First-principles data

Crystal	Space group	System	Functional	Remark	Mean atomic volume [Å^3/atom]	experimental value
ZnWN2	P63/mmc	-	SevenNet-l3i5 (machine-learned potential)	-	10	-
AgGaGe5	P4/mmm	-	r²SCAN	-	19	-
TiNbCN	P4mm	-	GGA-PBEsol	-	10	-
Ba3Mg2As4	C2/m	-	rev-vdW-DF2	doubtful: the cell isn't fully relaxed	30	-
Al2CS	P-4m2	3 GPa	LDA	-	14	-
Cd2Y6Ga3Si	I4mm	-	SevenNet-l3i5 (machine-learned potential)	-	24	-
DyRh2PtB	P4/mmm	-	r²SCAN	-	15	-
Mg4MnSe2Te3	Imm2	-	HSE	not the ground state	30	-
TaW5	Cmmm	6 GPa	r²SCAN	-	16	-
VAu	P4/nmm	-	GGA-PBEsol	-	15	-
MgSnBr6	R-3	-	HSE	-	29	-
Cu2HgTiSSe3	Cm	-	r²SCAN	-	23	-
NiCu	Pmmn	-	HISS	doubtful	12	-
Mg4IrCuGe2	P-6m2	-	optB88-vdW	-	18	-
TiAg	Pm-3m	-	SevenNet-0 (machine-learned potential)	-	18	TiAg (P4/mmm): volume 17.17 Å³/atom (diffraction)
Sn5PbS2Se4	C2/m	-	r²SCAN	-	27	-
Li2AgBiBr6	R3	-	r2SCAN+D3(BJ)	-	27	-
KNaZn2As2	P-3m1	-	PET-OMat-S (machine-learned potential)	-	25	-
Cs2AgCl7	I4/mmm	+0.8% uniaxial strain along [001]	r²SCAN	-	31	-
TaVIn	Imma	-	HSE	-	17	-
RbCsPdC2	P3m1	-	vdW-DF-cx	-	27	-
RbLiWO4	I-4	ε_[001] = -3.6%, uniaxial	PET-OMAD-S (machine-learned potential)	-	18	-
LaGa2	I41/amd	-	BEEF-vdW	-	24	LaGa2 (P6/mmm): volume 23.72 Å³/atom (293 K, diffraction)
ordered BaAgI0.5Br2.5	Cm	-	PET-OMat-S (machine-learned potential)	-	37	-
ferroelectric sodium nitrite	-	-	revPBE0	-	14	volume 13.83 Å³/atom (diffraction)
lithium peroxide (LiO)	C2/m	3 GPa	r²SCAN	-	8	LiO (P63/mmc) at ambient pressure: volume 8.37 Å³/atom (diffraction)
Au8SnSi	P-42m	-	r2SCAN+D3(BJ)	-	19	-
r-boron nitride	-	2 GPa	LDA	-	8	BN (F-43m) at ambient pressure: volume 5.91 Å³/atom (diffraction)
Hf4CN3	Cmmm	-	r²SCAN	-	12	-
Cd3Sn3BiAs2Sb3	Cm	-	GGA-PBEsol	-	32	-
Cs2H2FI3	Fmm2	-	vdW-DF3-opt2	-	37	-
LaTaO4	I41/a	+2.4% biaxial strain in the (001) plane	GGA-PBEsol	-	14	unstrained LaTaO4 (Cmc21): volume 13.63 Å³/atom (diffraction)